Computed values

## ordered In0.2Al0.8P (space group Imm2), applied [100]–[001] shear of +2.25%
PBEsol results
static relative permittivity: 11.1

## CdPbSTe (space group Pmm2)
PET-OMAD-S (machine-learned potential) results
G_VRH: 16.52 GPa
modulus of elasticity (Hill average): 42.50 GPa
νH: 0.286
longitudinal sound speed in the polycrystalline material: 2.846 km s⁻¹
isotropic aggregate VS: 1.558 km s⁻¹
θD from elastic constants: 167.9 K

## calcium zinc molybdenum oxide (CaZnMo2O8) (space group I-4)
r²SCAN results
average volume per atom: 11.9 Å^3/atom

## yttrium nickel copper silicide (YNiCuSi2) (space group I-4m2)
LDA results
average volume per atom: 14.5 Å^3/atom

## cobalt aluminum germanide (Co2AlGe2) (space group P-3m1), (0001)-plane biaxial strain: -2%
r²SCAN results
lattice strain Δd/d0 of the (0001) planes: 1.224 %

## ThCr2Si2-type LaNi2As2
r2SCAN-L results
average DOS within approximately ±0.2 eV of the Fermi level: 0.541 states/eV per atom

## InSbSe3 (space group Cmc21)
LDA results
formation enthalpy: -0.36 eV per atom

## Ti2MoAu (space group Fm-3m)
HSE06 results
average DOS within approximately ±0.2 eV of the Fermi level: 0.768 states/eV per atom
average vF: 3.638 10⁵ m/s
G_VRH: 73.38 GPa
modulus of elasticity (Hill average): 194.5 GPa
single-crystal elastic constant C11: 280.8 GPa
single-crystal elastic constant C12: 137.5 GPa

## barium cadmium gallium oxide (Ba2CdGa2O6) (space group C2/m)
PBEsol results
average volume per atom: 15.8 Å^3/atom

## ZnAlBO4 (space group I-4)
vdW-DF3-opt1 results
theoretical bandgap: 3.99 eV

## ordered In0.25Ga0.5Al0.25P (space group P-4m2), (001)-plane biaxial strain: +1%
SevenNet-0 (machine-learned potential) results
average volume per atom: 22.3 Å^3/atom

## rubidium rhodium selenide (RbRhSe2) (space group R3m)
PET-MAD-S 1.6+D3(BJ) (machine-learned potential) results
remark: without LO-TO splitting
maximum zone-center phonon frequency (no LO-TO splitting): 222 1/cm

## silver magnesium bismuth oxide (Ag3Mg2BiO6) (space group C2/m)
PBEsol results
G_VRH: 35.54 GPa
modulus of elasticity (Hill average): 96.16 GPa
νH: 0.353
longitudinal sound speed in the polycrystalline material: 4.742 km s⁻¹
isotropic aggregate VS: 2.260 km s⁻¹

## ordered In0.2Ga0.4Al0.4As (space group I-4m2), -1.5% uniaxial deformation along [110]
GFN1-xTB (tight binding) results
softest optical mode frequency at q = 0 (negative if unstable): 26.38 1/cm

## MoCu3 intermetallic (space group Fm-3m)
r²SCAN results
remark: without LO-TO splitting
maximum zone-center phonon frequency (no LO-TO splitting): 231 1/cm

## β-InSe, +1% strain along the [11-20] axis, no transverse cell relaxation
HSE06+D3 results
theoretical Eg (direct): 1.191 eV
lab value: InSe (P63/mmc): band gap 1.34 eV (as the energy of the lowest free exciton, at 17 K, by optical absorption, on a single crystal)

## LiTiRhSi (space group F-43m)
AM05 results
softest optical mode frequency at q = 0 (negative if unstable): 250.3 1/cm

## full-Heusler Ba2AuSb
PBEsol results
softest optical mode frequency at q = 0 (negative if unstable): 38.81 1/cm
average κL at 300 K: 0.469 W/(m·K)
isotopically pure lattice thermal conductivity κ_pure at 300 K, averaged over x, y and z: 0.470 W/(m·K)

## PtPd2Au intermetallic (space group P4/mmm)
PBEsol+DMFT results
largest local d moment surviving at long times in the paramagnet: 0.074 μB
max. d-shell μ_inst: 0.724 μB
quasiparticle mass enhancement 1/Z: 1.071

## zinc blende AlP (space group F-43m), -1% uniaxial deformation along [110]
PBEsol results
average volume per atom: 20.4 Å^3/atom

## Ti2SnAsTe2 (space group P-4m2)
PBEsol+DMFT results
largest local d moment surviving at long times in the paramagnet: 0.195 μB
max. d-shell μ_inst: 1.636 μB
quasiparticle mass enhancement 1/Z: 1.218

## La4AsPI4 (space group C2/m)
r2SCAN+D3(BJ)-ATM results
average volume per atom: 36.2 Å^3/atom

## strontium calcium oxide (SrCa2O3) (space group P-3m1), pressure: 3 GPa
PBEsol results
static relative permittivity: 15.7

## HgZn3S2Se2 (space group Amm2)
MGGAC results
theoretical bandgap: 1.69 eV

## Sc3Ru2Ir (space group P4/mmm)
r²SCAN results
resistivity ρ at 300 K: 5.1 μΩ·cm

## Pb5Ge4Si3 (space group P3m1)
PET-OMat-S (machine-learned potential) results
remark: without LO-TO splitting
maximum zone-center phonon frequency (no LO-TO splitting): 345 1/cm

## Mg3BN3 (space group P4/mmm)
HSE06 results
single-crystal elastic constant C33: 292.8 GPa
single-crystal elastic constant C44: 26.83 GPa
νH: 0.301
longitudinal sound speed in the polycrystalline material: 8.486 km s⁻¹
isotropic aggregate VS: 4.529 km s⁻¹
θD from elastic constants: 684.6 K

## ordered SrMg0.5Zn0.5 (space group P4/mmm), applied [100]–[001] shear of +3.38%
HISS results
average DOS within approximately ±0.2 eV of the Fermi level: 0.687 states/eV per atom
average vF: 4.395 10⁵ m/s
energy difference ΔE with respect to the unstrained lattice: 2.703 meV/atom
stress in shear: 0.745 GPa

## SrRhNi (space group Imma)
r²SCAN results
resistivity ρ at 300 K: 22.6 μΩ·cm

## hafnium vanadium tungsten silicide (HfVWSi6) (space group Fmm2)
r2SCAN-L results
remark: doubtful: it includes the strain energy of another functional's geometry
formation enthalpy: -0.18 eV per atom

## ruthenium aluminum chloride (RuAlCl6) (space group R-3m), +2% strain along the [0001] axis, no transverse cell relaxation
HSE06 results
remark: not the ground state
largest local magnetic moment (spin contribution): 0.875 μB

## hafnium tin oxide (HfSnO4) (space group C2/c)
HSE06+BSE results
refractive index at λ = 589 nm from the Bethe–Salpeter equation: 2.198